According to vdW-DF-cx, Pt₃P (I4̄, no. 82) has a density of states within about 0.4 eV of the Fermi energy of 0.569 states/eV per atom. According to r2SCAN+rVV10, HfSn3O8 (C2/m) (+2.4% biaxial strain in the (001) plane) has a calculated min. direct gap of 2.407 eV. According to PBEsol, a sheet of BiSb3Se3Te3 (+2% uniaxial strain in its plane, at right angles to a shortest lattice vector) has a strain energy Es of 2.023 meV per atom and a uniaxial stress (tension positive) of 1.092 N/m. In experiments on unstrained V2O5 (Pmmn), the smallest direct gap is 2.3 eV (powder, diffuse reflectance). At the HSE06+D3(BJ) level, V2O5 (Pmmn) (on the lattice of Ta2O5) shows a calculated min. direct gap of 2.471 eV. As measured, CuGaSe2 (chalcopyrite, I-42d) has a density of 5.56 g/cm³. According to LDA, CuGaSe₂ (CGSe) (P4̄m2, no. 115) has a ρ_calc of 5.764 g cm⁻³ and a nearest-neighbor distance averaged over all atoms of 2.368 Å. Experiment gives Bi2Se3 (R-3m) a density of 7.51 g/cm³ (tetradymite) and a = 4.14, c = 28.6 Å (Sb2Te3 type). According to PBE+D3(BJ), rhombohedral dibismuth triselenide (R3̄m, no. 166) has a ρ_calc of 7.719 g cm⁻³, a nearest-neighbor distance averaged over all atoms of 2.906 Å, a lattice parameter a of 4.144 Å, a cell parameter along the c axis of 28.42 Å and a mean first-shell distance at the Se site of 2.966 Å. At the PBE level, a 2D sheet of ZrSn₃S₈ (-0.75% uniaxial strain in its plane, at right angles to a shortest lattice vector) shows an ionization energy of 6.65 eV. At the PBEsol level, SnGe₃Se₄ (Cm, no. 8) shows a lattice parameter a of 11.38 Å, a b lattice parameter of 7.985 Å, a cell parameter along the c axis of 4.048 Å, a ρ_calc of 5.891 g cm⁻³ and a nearest-neighbor distance averaged over all atoms of 2.696 Å.